With the Hubbard-I limit (on PBEsol, with multiplets scaled as the lanthanides' are), we obtain for Au2InNp in Fm-3m a valence of the f ion in the Hubbard-I limit of 3 and a Hubbard-I excitation energy for fⁿ → fⁿ⁺¹ + valence-band hole of 3.4 eV.

With the Hubbard-I limit (on PBEsol, with multiplets scaled to measurement), we obtain for Br6Na3Sm in R-3 a valence of the f ion in the Hubbard-I limit of 3 and a Hubbard-I excitation energy for fⁿ → fⁿ⁺¹ + valence-band hole of 2.7 eV.

With the Hubbard-I limit (on PBEsol, with multiplets scaled as the lanthanides' are), we obtain for OSeU in P4/nmm a valence of the f ion in the Hubbard-I limit of 4 and a Hubbard-I excitation energy for fⁿ → fⁿ⁺¹ + valence-band hole of 1.4 eV.